Formula & Symmetry & Theory & Calculated band gap [eV] & observed \\
\hline
RbSbF$_{6}$ & #148 & HSE06 & 8.1 & - \\
scandium sulfide (Sc$_{2}$S$_{3}$) & #71 & r2SCAN+rVV10 & 1.4 & Sc2S3 (Fddd): band gap 2.8 eV \\
molybdenum chloride (MoCl$_{3}$) & #193 & r2SCANh & 3.0 & - \\
yttrium actinium telluride (YAc$_{3}$Te$_{6}$) & #167 & HSE06 & 1.6 & - \\
TlSbO$_{3}$ & #147 & HSE06 & 2.8 & - \\
indium tantalum chloride (In$_{2}$Ta$_{3}$Cl$_{9}$) & #12 & HSE06 & 1.7 & - \\
brucite Mg(OH)$_{2}$ & - & r2SCAN+rVV10 & 5.2 & - \\
lithium tin bromide (Li$_{2}$SnBr$_{6}$) & #148 & HSE06 & 3.0 & - \\
KTP-type RbGeO(PO$_{4}$) & - & DD-r2SCANH with spin-orbit coupling & 7.6 & - \\
Ba3TiS5 & P63/mcm & HSE06 & 0.0 & - \\
stishovite (SiO$_{2}$) & - & HSEsol & 8.0 & optical gap 8.75 eV (single crystal, 290 K, optical absorption threshold) \\
ZrNiB2 & Pnma & r2SCAN & 0.0 & - \\